α-IrV was studied in PBEsol+SOC, where its density of states within about 0.2 eV of the Fermi energy equals 0.699 states/eV per atom.
Within HSE12, molybdenum nitride (MoN) (P6₃/mmc, no. 194) (+1.5% [0001] uniaxial strain) is found to have a computed band gap of 0.0 eV. As measured, unstrained MoN (P63mc) has a band gap of 0 eV (a metal, no gap).
WCrO4 (Immm) was studied in AM05 (remark: doubtful: it includes the strain energy of another functional's geometry), where its formation energy equals -2.0 eV per atom.
Ba2AuSb (Amm2) was studied in DFT-r2SCAN, where its density of states within about 0.2 eV of the Fermi energy equals 0.206 states/eV per atom, its Fermi-surface average of vF equals 2.297 10⁵ m/s and its relative energy E_rel (reference: Fm3̄m structure) equals 66.87 meV/atom.
Within optB86b-vdW, MgCd2Hg2Se5 (I-4m2) is found to have a formation energy of -0.5 eV per atom.
calcium hafnium oxide (CaHfO₃) (R3̄c, no. 167) was studied in DFT-PBEsol (remark: without LO-TO splitting), where its maximum zone-center phonon frequency (no LO-TO splitting) equals 815 cm-1.
AlGa₃AsP₃ (Pmm2, no. 25) was studied in AM05, where its formation energy equals -0.4 eV per atom.
Pt3Si (C2/m) was studied in DFT-r2SCAN, where its formation energy equals -0.5 eV per atom. Experiment gives Pt3Si (phase not stated) a formation enthalpy of -0.5464 eV/atom.
Ru₃Ta₂C₂N₃ (P3m1, no. 156) was studied in DFT-PBEsol, where its formation energy equals 0.0 eV per atom.
Within r²SCAN+SOC, Al₂ZnGeN₄ (I4̄2m, no. 121) is found to have a formation energy of -1.0 eV per atom.
scandium tungsten boride (Sc₂WB₆) (P6/mmm, no. 191) was studied in DFT-r2SCAN, where its ρ equals 6.737 g/cc, its avg. NN distance rNN equals 1.991 Å, its cell length a equals 5.340 Å, its unit cell dimension c equals 3.379 Å and its mean bond length between the W site and its 12 nearest neighbours equals 2.439 Å.
ScNi2P2 (I4/mmm) was studied in PET-OMat-S (machine-learned potential) (remark: without LO-TO splitting), where its maximum zone-center phonon frequency (no LO-TO splitting) equals 471 cm-1.
Ta2AgPdAl2 (C2/m) (on the lattice of Ta2CuPdAl2) was studied in EAM (force field) (remark: doubtful: it relaxed to a cell whose proportions differ from the given one's by over 8%), where its lowest q = 0 optical phonon frequency ν_opt (minus sign if imaginary) equals -79.17 cm-1.
Within DFT-PBEsol, Al₄C₂SSe (I4̄, no. 82) (remark: without LO-TO splitting) is found to have a maximum zone-center phonon frequency (no LO-TO splitting) of 757 cm-1.
Within DFT-r2SCAN, yttrium gallium aluminum nitride (YGa₄AlN₆) (P3m1, no. 156) is found to have a formation energy of -0.9 eV per atom.
Within DFT-HSE06, YLiSSe (R3m, no. 160) is found to have a ρ of 3.975 g/cc, an avg. NN distance rNN of 2.749 Å, a cell length a of 3.976 Å, a unit cell dimension c of 18.94 Å and a mean bond length between the Li site and its 6 nearest neighbours of 2.783 Å.